First-principles data

Compound  Space group  System  Functional  Average volume per atom [Å3/atom]  experiment
CuPt3  P63/mmc, No. 194  -  EAM (force field)  14  -
GaAgSe2O8  C2/m, No. 12  -2% biaxial strain in the (001) plane  MACE-MPA-0 (machine-learned potential)  15  -
MgAl5  P-6m2  -  r²SCAN+rVV10  17  -
MoN  P63/mmc  at 6 GPa  PET-OMat-S (machine-learned potential)  10  MoN (P63mc) at ambient pressure: volume = 10.01 Å³/atom (diffraction)
beta-BeO  -  -  PET-OMat-S (machine-learned potential)  7  volume = 6.97 Å³/atom (diffraction)
Pb7Ge9  P3m1, No. 156  -  PET-OMAD-S (machine-learned potential)  30  -
PtSi4C4Sn  P3m1, No. 156  -  PET-OMat-S (machine-learned potential)  13  -
Ti3Ta2HfN6  P-6m2, No. 187  -  PET-OMat-S (machine-learned potential)  10  -
K2PdSe2  Immm  -  PBEsol  26  -
Ta4CP  C2/m, No. 12  -  r²SCAN  16  -
Ga2La2O2Se3S  Pmc21, No. 26  -  HSE12s+SOC  20  -
InGa3As2SbP  Pm  -  PET-MAD-S 1.6 (machine-learned potential)  25  -